- r-TiAl2, (001) facet, 6.1 Å film: vdW-DF-cx (remark: doubtful: it includes the strain energy of another functional's geometry) E_surf 2.0 J m-2
- InAlSbAs (P3m1), (11-20) facet, 15.3 Å film: vdW-DF-C09 ionization potential 4.8 eV
- ZrTiSe3Te (Pm): optB86b-vdW DOS within ~0.2 eV of EF 0.297 states/eV per atom
- Rb2GeS3 (C2/m), Br substituting for S (site 1 of 3), 5.56% Br: GGA-PBEsol net μ_spin per cell 1 μB, largest single-site spin moment (m_max) 0.161 μB
- 4H-zinc selenide (P6_3mc), (10-10) facet, 10.4 Å film: GGA-PBEsol E_surf 0.5 J m-2 [expt.: ZnSe (F-43m): surface energy = 0.6 J/m² ((110) face, fracture energy, fracture experiments)]
- InAlS3 (P6_3/mmc), (10-10) facet, 10.2 Å film: LDA electron affinity (EA) 5.0 eV
- B20 cobalt monosilicide (P2_13), neutral nitrogen interstitial, 32-atom cell, Si-rich: GGA-PBE (remark: doubtful) formation energy 3.0 eV
- cubic zirconium nitride: GGA-PBEsol DOS within ~0.4 eV of EF 0.322 states/eV per atom
- Sn2Ge2SeTe3 (Cm): PET-OMat-S (machine-learned potential) bulk modulus B0 28 GPa
- GdGa3O6 (R3): r²SCAN largest single-site spin moment (m_max) 6.751 μB
- InCu3O2 (R-3m), (0001) facet, 6.5 Å film: PBE+D3 electron affinity (EA) 3.9 eV
- ordered Ge0.5Si0.5O2 (I4_1md), (110) facet, 8.6 Å film: SevenNet-0 (machine-learned potential) E_surf 0.8 J m-2
- niobium diselenide, neutral selenium-site vacancy in a sheet, 36-atom cell: LDA WF 5.6 eV
- IrCo2Ni (Pmmm), (110) facet, 4.2 Å film: PW91 (remark: not the ground state) E_surf 2.4 J m-2
- rutile tin dioxide, (001) facet, 8.0 Å film: vdW-DF-cx electron affinity (EA) 5.9 eV [expt.: SnO2 (P42/mnm): electron affinity = 4.3 eV]
- α-titanium (P6_3/mmc): PET-OMAD-S (machine-learned potential) cell volume per atom 17 Å3/atom [expt.: volume = 17.66 Å³/atom (diffraction)]
- 2H-silicon carbide, antimony on the carbon site, 1 in 24: PBEsol+D3(BJ) (remark: doubtful: it includes the strain energy of another functional's geometry) energy of substitution 7.1 eV
- YSc2Al3N6 (Cm): r²SCAN average nearest-neighbor distance around Sc (CN = 6) 2.240 angstrom, average nearest-neighbor distance around Al (CN = 6) 2.192 angstrom
- Sc6In2CN (Fm-3m): PET-OMAD-S (machine-learned potential) bulk modulus B0 103 GPa
- SmOCl (P4/nmm): r²SCAN largest single-site spin moment (m_max) 4.913 μB
- δ-tungsten mononitride, (11-20) facet, 8.5 Å film: GGA-PBEsol E_surf 2.0 J m-2
- ordered Rb0.5K0.5H (R-3m), (11-20) facet, 6.2 Å film: PBE+D3(BJ) ionization potential 3.3 eV
- NiSiAs (F-43m): GGA-PBEsol DOS within ~0.2 eV of EF 0.580 states/eV per atom, ⟨vF⟩ 5.809 10⁵ m/s
- ZrSi2O6 (C222): r²SCAN (remark: doubtful) hole conductivity effective mass (directional harmonic mean) 1.931 mₑ
- PtPdSi2 (P21/m): LDA DOS within ~0.2 eV of EF 0.245 states/eV per atom
- D023 ZrAl3 (I4/mmm), (100) surface, 8.0 Å film: GGA-PBEsol E_surf 1.9 J m-2
- TiZrS2Se2 (P-3m1), neutral zirconium-site vacancy, 24-atom cell: rev-vdW-DF2 DOS within ~0.4 eV of EF 0.516 states/eV per atom
- Au3AgIn (P3m1), (11-20) facet, 9.2 Å film: GGA-PBE E_surf 0.6 J m-2
- AlFe (Pm-3m), (110) surface, 10.1 Å film: GGA-PBEsol WF 4.6 eV
- La2WO6 (R-3), (11-20) facet, 12.8 Å film: MACE-MPA-0 (machine-learned potential) E_surf 0.8 J m-2
- WTiO4 (Imm2): GGA-PBEsol cell volume per atom 16 Å3/atom
- HfGeSi4N8 (P1): PET-MAD-S 1.6 (machine-learned potential) Hill-averaged shear modulus GH 92.69 GPa, E_Hill 242.2 GPa, maximum zone-centre phonon frequency ω_max of the modelled cell 978.8 cm^-1, mixing energy relative to GeSi2N4 and HfSi2N4 in the Cc structure 58.16 meV/atom